[MACE-MPA-0 (machine-learned potential)] Pb₂SnTi₃O₉ in P4/mmm, at a pressure of 2 GPa: cell volume per atom = 12.3 A^3/atom
[PET-OMat-S (machine-learned potential)] cotunnite-type CaH₂ in Pnma, biaxial ε_∥ = -2.4%, (010) plane: cell volume per atom = 11.5 A^3/atom; vs observed: unstrained CaH2 (Pnma): volume = 12.23 Å³/atom (293 K, diffraction)
[SevenNet-l3i5 (machine-learned potential)] LiAuO2 in C2/c: cell volume per atom = 13.6 A^3/atom
[EAM (force field)] PtCu2Al2 in R3m (remark: doubtful: it relaxed to a cell whose proportions differ from the given one's by over 8%): cell volume per atom = 14.1 A^3/atom
[PET-OMat-S (machine-learned potential)] Li₄SiGeO₆ in Cm: cell volume per atom = 10.5 A^3/atom
[DFT (LDA)] CdGa2S4 in Fd-3m: cell volume per atom = 19.4 A^3/atom; vs observed: CdGa2S4 (I-4): volume = 22.37 Å³/atom (diffraction)
[revPBE] YNbO4 in P-4m2, at 3 GPa: cell volume per atom = 11.9 A^3/atom; vs observed: YNbO4 (C2/c) at ambient pressure: volume = 12.36 Å³/atom (diffraction)
[PBEsol+D3(BJ)] Hg5S3Te2 in I-4m2: cell volume per atom = 28.6 A^3/atom
[PET-OMAD-S (machine-learned potential)] NbP in I4₁md: cell volume per atom = 15.6 A^3/atom
[DFT-PBE] ordered Hf₀.₅Zr₀.₅O₂ in I4₁/a, biaxial ε_∥ = +2%, (001) plane: cell volume per atom = 11.8 A^3/atom
[DFT-PBE] Fe3Pt2Mn3 in P-4m2 (remark: not the ground state): cell volume per atom = 13.7 A^3/atom
[DFT-PBEsol] hexagonal Li3P in P63/mmc, +2% biaxial strain in the (0001) plane: cell volume per atom = 15.2 A^3/atom; vs observed: unstrained Li3P (P63/mmc): volume = 14.63 Å³/atom (167 K, diffraction)
[DFT-PBEsol] PdPb₂ in I4/mcm, at a pressure of 0.5 GPa: cell volume per atom = 22.8 A^3/atom; vs observed: PdPb2 (I4/mcm) at ambient pressure: volume = 22.95 Å³/atom (diffraction)
[PET-OMat-S (machine-learned potential)] Ru₅Co₃Al₈ in Pmmm: cell volume per atom = 12.9 A^3/atom
[DFT-PBE] ZrO2 in P42/nmc: cell volume per atom = 11.5 A^3/atom; vs observed: volume = 11.13 Å³/atom (diffraction)
[GFN1-xTB (tight binding)] In7As6Sb in I-4m2: cell volume per atom = 29.0 A^3/atom
[DFT-PBEsol] NiAs-type NiSe: cell volume per atom = 14.7 A^3/atom; vs observed: volume = 15.55 Å³/atom (diffraction)
[DFT-PBEsol] Nb₃W₂Si₃ in P6₃/mcm: cell volume per atom = 15.3 A^3/atom
[SevenNet-l3i5 (machine-learned potential)] LiAg₂P in Fm-3m: cell volume per atom = 16.2 A^3/atom
[PET-OMat-S+D3(BJ) (machine-learned potential)] RbCuTiN2 in P-4m2, -1.6% biaxial strain in the (110) plane: cell volume per atom = 15.9 A^3/atom
[DFT-PBE] Na2SO in P31m, +1% biaxial strain in the (0001) plane: cell volume per atom = 18.3 A^3/atom
[r²SCAN+D3(BJ)] TiCl4 in P2/c: cell volume per atom = 24.5 A^3/atom; vs observed: TiCl4 (P21/c): volume = 29.62 Å³/atom (150 K, diffraction)
[DFT-PBE] cubic CsO4Cl in F-43m, +1% uniaxial strain along [110]: cell volume per atom = 22.1 A^3/atom; vs observed: unstrained CsO4Cl (F-43m): volume = 21.01 Å³/atom (diffraction)
[DFT-r2SCAN] LaAlO3 in Imma: cell volume per atom = 10.9 A^3/atom; vs observed: LaAlO3 (Pm-3m): volume = 11.11 Å³/atom (diffraction)